Simulation summary

chalcopyrite AgGaS$_2$ (space group I$\bar{4}$2d), (110) facet, 4.0 Å thick film
functional: PBE
calculated band gap: 2.59 eV
experiment: bulk AgGaS2 (I-42d): band gap = 2.62 eV (298 K)

Bi$_2$Se$_3$ (bismuth selenide) (space group Pnma)
functional: r2SCAN
calculated band gap: 1.22 eV
experiment: Bi2Se3 (quintuple-layer structure, R-3m): band gap = 0.3 eV (ARPES)

Mo2Te3S (space group Cm), sheet, 2 layers
functional: HSE06@PBE
calculated band gap: 1.15 eV

Sb₄SSeTe₄ (space group #6)
functional: HSE06@PBE
calculated band gap: 0.55 eV

Hf$_2$CN (space group P$\bar{3}$m1)
functional: LDA
calculated band gap: 0.00 eV

GeSiO4 (space group P-421m)
functional: HSE06@PBE
calculated band gap: 4.81 eV

SnGeSi$_6$O$_{16}$ (space group C2/m)
functional: HSE06
calculated band gap: 5.47 eV

ZrNiSi$_2$ (zirconium nickel silicide) (space group Pmn2$_1$), (100) facet, 7.7 Å thick film
functional: revPBE
calculated band gap: 0.00 eV

Cd$_2$PI (space group P3m1), (11$\bar{2}$0) facet, 4.3 Å thick film
functional: HSE06@PBE
calculated band gap: 3.04 eV

AlNbO$_4$ (aluminum niobium oxide) (space group Pbcn), (010) facet, 5.6 Å thick film
functional: PBE0
calculated band gap: 6.24 eV

Ti2GeO6 (space group C222)
functional: HSE06
calculated band gap: 5.44 eV

CdPbO$_2$ (cadmium lead oxide) (space group P4mm)
functional: PBE
calculated band gap: 0.18 eV